Computed values

Measurements on unstrained MnGa2Se4 (I-4) find a volume of 24.76 Å³/atom (diffraction). PET-OMat-S (machine-learned potential) gives MnGa2Se4 (I-4) (-2.4% biaxial strain in the (001) plane) an average volume per atom of 25 Å³ per atom.
r²SCAN gives Ge3Hf4SiTa4 (Amm2, No. 38) an average volume per atom of 18 Å³ per atom.
In the lab, unstrained PtV3 (Pm-3n) shows a volume of 13.89 Å³/atom (diffraction). HSE06 gives A15 PtV3 (Pm-3n, No. 223) (+2.4% (001) biaxial strain) an average volume per atom of 14 Å³ per atom.
PBEsol gives GeMoSiTi (Pmm2, No. 25) an average volume per atom of 15 Å³ per atom.
r²SCAN gives Ag2GaInO4 (R-3m, No. 166) ((1,1) superlattice) an average volume per atom of 13 Å³ per atom.
r²SCAN gives C2Hf3In2Zr (P3m1, No. 156) an average volume per atom of 18 Å³ per atom.
MACE-MPA-0 (machine-learned potential) gives MgYZn2Ga (I-4m2) an average volume per atom of 20 Å³ per atom.
r²SCAN gives AuIn3Sr2 (Cm, No. 8) an average volume per atom of 28 Å³ per atom.
PBEsol predicts that Al2AsGa2N3 (Pmm2, No. 25) has an average volume per atom of 13 Å³ per atom.
optB88-vdW predicts that ordered Sn0.5Ge2.5Pb (R3m, No. 160) has an average volume per atom of 30 Å³ per atom.
PBEsol predicts that ordered Zr0.5Ti0.5O2 (I-4m2, No. 119) has an average volume per atom of 13 Å³ per atom.
Experiment gives PdSe2 (Pbca) at ambient pressure a volume of 21.20 Å³/atom (diffraction). r²SCAN+D3(BJ) predicts that 1T-palladium diselenide (P-3m1, No. 164) (at a pressure of 2 GPa) has an average volume per atom of 19 Å³ per atom.
LDA gives Sc2SbTe (P4/mmm) an average volume per atom of 24 Å³ per atom.
LDA gives NOY2 (R-3m, No. 166) an average volume per atom of 14 Å³ per atom.
LDA predicts that ordered Sn0.5Ge0.25Si0.25 (Pmm2, No. 25) (+1.5% (001) biaxial strain) has an average volume per atom of 27 Å³ per atom.
HSE06 predicts that Ti4GaAlN2 (P-6m2) has an average volume per atom of 13 Å³ per atom.
r²SCAN gives BaCaCuGe (R3m, No. 160) an average volume per atom of 33 Å³ per atom.
PBEsol predicts that WC-type ZrSe (P-6m2) has an average volume per atom of 19 Å³ per atom.
r²SCAN+D3(BJ) predicts that BaBi2O4 (C2/m, No. 12) (+2.4% (100) biaxial strain) has an average volume per atom of 20 Å³ per atom.
GFN1-xTB (tight binding) predicts that AlAs3Ga3P (R3m, No. 160) (+2.4% (11-20) biaxial strain) has an average volume per atom of 24 Å³ per atom.
MACE-MPA-0+D3(BJ) (machine-learned potential) predicts that O11Sc2Si4 (P-1, No. 2) has an average volume per atom of 14 Å³ per atom.
In experiments on Ni2V (Immm), the volume is 11.57 Å³/atom (diffraction). vdW-DF-C09 gives Pt2Mo-type Ni2V an average volume per atom of 11 Å³ per atom.
LDA gives SrCaAu2Sn2 (P-3m1) an average volume per atom of 24 Å³ per atom.
CHGNet 0.3.0+D3(BJ) (machine-learned potential) gives ordered SnS1.5Se0.5 (P-1, No. 2) an average volume per atom of 23 Å³ per atom.